Computed values

At the an optimally tuned hybrid with spin-orbit coupling level, Ag2CuTaTe4 in P-42m shows a calculated band gap of 1.9 eV.
At the HSE06 level, Ga2GeO5 in Cmcm, no. 63 shows a calculated band gap of 4.5 eV.
According to GW (G0W0@HSE06), DyWB4 in Pbam, no. 55 (remark: 4f levels left out) has a calculated band gap of 0.4 eV.
At the r²SCANh level, Sc4V2O9 in P-3c1, no. 165 shows a calculated band gap of 1.9 eV.
At the r2SCAN level, SmPaO4 in I41/amd (no spin) (remark: 4f levels left out) shows a calculated band gap of 3.2 eV.
At the HSE06 level, zinc-blende AlAs in F-43m shows a calculated band gap of 2.1 eV. Experiment gives it a band gap of 2.16 eV.
At the HSE06 level, keutschite (AgCu2AsS4) shows a calculated band gap of 1.2 eV.
At the r2SCAN level, CsCl-type VFe shows a calculated band gap of 0.0 eV.
According to r²SCANh, Ti3GeO8 in C222, no. 21 has a calculated band gap of 3.7 eV.
At the r²SCAN+rVV10 level, fluorite CaF2 shows a calculated band gap of 8.0 eV. Measurements on it find a band gap of 12.0 eV (approximate value).
At the DD-r²SCANH with spin-orbit coupling level, monoclinic CsSnCl3 in P21/c shows a calculated band gap of 4.8 eV. As measured, it has an optical gap of 3.33 eV (at room temperature, by UV-visible absorption spectroscopy, on a powder).
At the evGW0 level, tetragonal NaTaO3 in P4/mbm, no. 127 shows a calculated band gap of 4.4 eV. As measured, NaTaO3 (perovskite, Pnma) has a band gap of 4.0 eV (powder, diffuse reflectance).
At the r²SCAN+U level, Fe5(PO4)4 in P-1, no. 2 shows a calculated band gap of 0.7 eV.
At the HSE06 level, Cs2CuMnCl6 in I4/mmm, no. 139 shows a calculated band gap of 1.6 eV.
According to HSE06, Y2HgO4 in C2/m, no. 12 has a calculated band gap of 3.7 eV.
According to HSE06, ordered CuGaTe1.5Se0.5 in C2, no. 5 has a calculated band gap of 1.3 eV.
According to r2SCAN, Mn2Sn in P6_3/mmc, no. 194 has a calculated band gap of 0.0 eV.
According to HSE06, YScO2(O2) in Cm has a calculated band gap of 5.5 eV.
According to r²SCAN+rVV10, Sb2Se in P-3m1, no. 164 has a calculated band gap of 0.0 eV.
According to HSE06, ordered Mg0.25Cd0.25Zn0.5S in I-42m, no. 121 has a calculated band gap of 3.2 eV.
At the an optimally tuned hybrid with spin-orbit coupling level, orthorhombic PbO shows a calculated band gap of 3.0 eV. Measurements on it find a band gap of 2.7 eV (orthorhombic, indirect).
According to HSE06, GaGe2Sb in I-42d, no. 122 has a calculated band gap of 0.4 eV.
At the HSE06 level, Bi3SbS6 in P21/m shows a calculated band gap of 2.1 eV.
At the HSE06 level, LiZn2InSe4 in I-42m, no. 121 shows a calculated band gap of 2.5 eV.
According to r²SCAN+rVV10, Pb2TiO(SeO3)2ClF in P2_1, no. 4 has a calculated band gap of 2.7 eV. Experimentally, Pb2TiO(SeO3)2ClF (P21) has a band gap of 3.34 eV (monoclinic).
At the r2SCAN level, Fe4Ni3 in I4/mmm, no. 139 shows a calculated band gap of 0.0 eV.
At the HSE06 level, LaAsTe in Pnma, no. 62 shows a calculated band gap of 0.4 eV.
According to HSE06, Zn2PN3 in Cmc2_1, no. 36 has a calculated band gap of 4.2 eV. Measurements on it find a band gap of 4.2 eV (powder, N K-edge X-ray emission and absorption spectroscopy).
According to r²SCAN+U, CsFeF3 in C2/c has a calculated band gap of 3.4 eV.
At the r²SCAN+rVV10 level, BiInO3 in Pna21 shows a calculated band gap of 3.4 eV.
At the DD-r²SCANH with spin-orbit coupling level, LiAl2Te3I in Cm, no. 8 shows a calculated band gap of 3.1 eV.
According to r2SCAN, Heusler Pd2MnSn has a calculated band gap of 0.0 eV.